Computed values

When cubic AgY (space group Pm-3m) is calculated with DFT (r2SCAN), the volume is 23.8 A^3/atom. Experiment gives it a volume of 23.70 Å³/atom (diffraction).
We ran r2SCAN, of the electrons alone, at long wavelengths on tetragonal Li2KBAs2 (space group I4/mmm) and found that its Δn is 0.955 and its refractive index (RI) is 2.379.
When orthorhombic K2TeS2 (space group Imm2) is calculated with r2SCAN+rVV10, the decomposition energy (negative if stable) is 30 meV atom⁻¹.
When hexagonal RaLiF3 (space group P63/mmc) is calculated with r2SCAN, of the electrons alone, at long wavelengths, the refractive index (RI) is 1.593 and the Δn is 0.004.
We ran DFT (r2SCAN) on rhombohedral Zr2Hf2CN3 (space group R-3m) and found that its fraction of incident solar radiation absorbed by a flat surface is 23 %, its Q_LSP (−ε′/ε″) at 800 nm is 6.10, its reflectance R at λ = 800 nm is 94 %, its visible light transmittance of a film 10 nm thick is 76 %, its reflectance difference between polarizations at 800 nm is 3 points and its ratio of the second-largest to the largest principal plasma energy is 1.
We ran r2SCAN+rVV10 on orthorhombic GaSbO4 (space group Cmmm) and found that its magnetization M is 0.00 μ_B/atom.
When Zr3In4 (space group P4/mbm) is calculated with DFT (r2SCAN), the magnetization M is 0.00 μ_B/atom.
When trigonal Mn3As2 (space group P-3m1) (element: Mn) is calculated with r2SCAN+U+V (U and V by linear response), the largest atomic magnetic moment from r²SCAN+U+V is 4.58 μ_B.
When YbGa (space group Cmcm) is calculated with DFT (r2SCAN), the magnetization M is 0.00 μ_B/atom.
When Nb2Pd (space group Fmmm) is calculated with two-component LDA, the bulk positron lifetime is 110 ps.
When cubic YTl2LiCl6 (space group Fm-3m) is calculated with DFT (r2SCAN), the electronic dielectric constant is 3.51.
We ran DFT (r2SCAN) on alpha-ZnP2O6 and found that its heat of formation is -2.22 eV/atom. Measurements on ZnP2O6 (phase not stated) find a formation enthalpy of -497.9 kcal/mol (single crystal, 298.15 K).
We ran hybrid DFT (HSE06) on monoclinic Ti6Rb2O13 (space group C2/m) and found that its volume is 15.5 A^3/atom.
When monoclinic CdTeO4 (space group P2/c) is calculated with hybrid DFT (HSE06), the volume is 12.8 A^3/atom.
We ran DFT (r2SCAN) on CdUO4 (space group Cmmm) (temperature: 600, doping: 20) and found that its p-type S²σ along the best axis normalized to the polycrystalline value is 2.06.
When rhombohedral CuSr2SbBr2 (space group R3m) is calculated with r2SCAN+rVV10 with independent particles and HSE06's gap, at long wavelengths, the zero-frequency birefringence at the independent-particle level is 0.392 and the static refractive index in the independent-particle approximation is 2.44.
We ran r2SCAN+rVV10 on orthorhombic Ag2Sr (space group Imma) and found that its largest principal value of the plasma frequency tensor is 4.97 eV and its ħω_p,max − ħω_p,min is 0.85 eV.
We ran DFT (PBEsol) on hexagonal AlLiSi (space group P63mc) (wavelength: 250, thickness: 10) (remark: only rough, in a semimetal) and found that its ratio of the second-largest to the largest principal plasma energy is 0.90.
We ran r2SCAN+rVV10 on RbCuO2 (space group Cmcm) and found that its ρ_calc is 3.98 g/cm³, its decomposition energy (negative if stable) is -61 meV atom⁻¹ and its cohesive energy (E_coh) is 3.82 eV/atom.
We ran hybrid DFT (HSE06) on zavaritskite (BiOF) (space group P4/nmm) and found that its theoretical E_gap is 4.53 eV. In experiments on it, the band gap is 3.6 eV (approximate value).
When cubic AlSb (space group F-43m) is calculated with DFT (r2SCAN), the heat of formation is -0.27 eV/atom. In the lab, it shows a formation enthalpy of -50.2 kJ/mol, or -0.26 eV/atom.
When PbBi2Te2 (space group P-3m1) is calculated with r2SCAN+rVV10, the volume is 34.6 A^3/atom.
When orthorhombic Sn5Zn2Ru4Y3 (space group Immm) is calculated with DFT (r2SCAN), the heat of formation is -0.44 eV/atom.
When cubic InLi (space group Fd-3m) is calculated with DFT (r2SCAN), the magnetization M is 0.00 μ_B/atom.
We ran PBEsol, Reuss's bound at 300 K on CsCl-type CdHo and found that its Reuss-averaged bulk modulus at 300 K (PBEsol) is 63 GPa.
When hexagonal IrMgB (space group P6222) is calculated with r2SCAN, from the optical spectrum, the ħω_p (Drude) is 1.93 eV.
When monoclinic Sn2SO4F2 (space group C2/c) is calculated with r2SCAN+rVV10 (remark: without LO-TO splitting), the highest optical phonon frequency at Γ is 1192 cm⁻¹.
When rhombohedral Cd2SrO3 (space group R3m) (start: r²SCAN) is calculated with derived from G0W0@r2SCAN, the theoretical absolute deviation of the G₀W₀ quasiparticle gap from 2.3 eV is 0.18 eV.
We ran DFT (r2SCAN) on cubic Al2Hf (space group Fd-3m) and found that its r2SCAN electron-phonon resistivity at 300 K in the lowest-resistivity direction is 23.32 μΩ·cm, its resistivity anisotropy ρ_max/ρ_min (r2SCAN) is 1, its phonon contribution to the electrical resistivity at 77 K (Ziman formula) is 3.40 μΩ·cm, its r2SCAN phonon-limited TCR at 300 K is 0.374 % per K, its Drude mean free time of electrons at 300 K from the r2SCAN functional is 44.1 fs and its r2SCAN plasma frequency is 2.18 eV.
We ran DFT (r2SCAN) on orthorhombic KOCN (space group Pbcm) and found that its ρ_calc is 2.10 g/cm³ and its cohesive energy (E_coh) is 5.11 eV/atom.
We ran hybrid DFT (HSE06) on orthorhombic TaMgCsO4 (space group Pna21) and found that its theoretical E_gap is 5.82 eV.
We ran DFT (r2SCAN) on tetragonal PbAu2Y2 (space group P42/mnm) and found that its magnetization M is 0.00 μ_B/atom.